crystal, symmetry, system, method, remark, result, observed
rock-salt TiN, -, "ε_biax = -4.5% in the (001) plane, all other strains zero", PET-OMAD-S (machine-learned potential), -, lowest zone-center optical phonon frequency (negative if imaginary) 521.1 cm⁻¹, -
Nb1 Re1 S4, #164, -, PBE+D3(BJ), -, magnetization M 0.07 μB per atom, -
C3 Ge1 Ta4, #215, -, DFT (r2SCAN), -, bulk modulus B 182 GPa, -
ordered Li4Sr0.5Ca0.5B2O6, #10, -, HSE06@PBE, -, computed band gap 6.26 eV, -
O6 Sr2 Ta1 Ti1, #87, -, DFT-PBE, doubtful, DOS near E_F (about ±0.2 eV) 0.227 states/eV per atom, -
Mg1 O2 Sn1, #6, -, DFT-PBE, -, mean distance between the magnesium site and the 4 closest atoms 2.015 Å, -
Ag1 P2 Y1 Zn1, #156, using the LaAgZnP2 cell parameters, DFT-PBEsol, -, bulk modulus B 66 GPa, -
Ba1 Mg1 O7 Te2, #40, +3% axial strain in the [100] direction, DFT-PBE, -, computed band gap 1.87 eV, -
ordered Mg0.25Cd0.25Zn0.5O, #8, under biaxial strain of +2% in the (001) plane, DFT-PBE, -, a 12.51 Å; b-axis length 3.439 Å; c-axis length 5.764 Å; crystal density 5.060 g/cc; ⟨d_NN⟩ 2.032 Å; shortest Cd–neighbor distance in the first coordination shell 2.179 Å, -
O2 Si1, #64, +0.5% axial strain in the [010] direction, non-SCC DFTB (tight binding), -, V/N 16.5 Å³/atom, unstrained O2 Si1 (P3221): volume = 12.56 Å³/atom (diffraction)
C2 Pb1 Si1, #156, -, WC, -, computed minimum vertical band gap 0.340 eV, -
Hf3 Nb1 O8, #221, at 4.5 gigapascals, DFT-PBEsol, -, V/N 10.4 Å³/atom, -
S5 Sb1 Ta1, #10, -, MACE-MPA-0 (machine-learned potential), -, E_form -0.23 eV atom⁻¹, -
FePdB2, Amm2, -, PET-OMat-S (machine-learned potential), -, V/N 9.3 Å³/atom, -
Lu1 O4 Ta1, #13, -, HSE06@PBE, -, computed minimum vertical band gap 6.394 eV, -
Ag2 Cu1 Sn1, #187, -, DFT (r2SCAN), -, E_form 0.21 eV atom⁻¹, -
Co1 Mn1 Pt2, #156, -, PET-OMat-S (machine-learned potential), not the ground state, elastic modulus C44 31.53 GPa; ν_H 0.379; aggregate compressional wave velocity V_P 3.938 km s⁻¹; aggregate shear-wave velocity V_S 1.740 km s⁻¹; Debye characteristic temperature from elastic data 241.5 K, -
Si2 Th3, #127, under biaxial strain of -1% in the (100) plane, DFT (r2SCAN), -, DOS near E_F (about ±0.2 eV) 0.767 states/eV per atom; strain-induced change in total energy 2.712 meV/atom; average in-plane stress (tensile positive) -1.827 GPa, -
O8 Si2 Sn1 Ti1, #47, -, LDA+U, doubtful: it includes the strain energy of another functional's geometry, energy relative to the ordered Immm structure 9.809 meV/atom, -
Pd1 Pt1 Zn2, #47, under biaxial strain of -2% in the (001) plane, DFT-PBEsol, -, longest Pt–X distance (X = first-shell neighbor) 2.905 Å; (001) out-of-plane strain 2.002 %, -
Al1 Cu3 Ni2, #6, under biaxial strain of +1.2% in the (001) plane, DFT-PBE, -, a 4.417 Å; b-axis length 2.658 Å; c-axis length 12.50 Å; crystal density 7.586 g/cc; ⟨d_NN⟩ 2.511 Å; shortest Ni–neighbor distance in the first coordination shell 2.449 Å, -
K3 Ni2 O6 Y1, #58, -, DFT (r2SCAN), -, maximum local spin moment 1.790 Bohr magnetons, -
TaWMo3As5, P3m1, -, MS2, doubtful: it includes the strain energy of another functional's geometry, E_form -0.27 eV atom⁻¹, -
Na3 Se4 Sr1 Y1, #215, -, HSE06@PBE, -, computed band gap 3.22 eV, -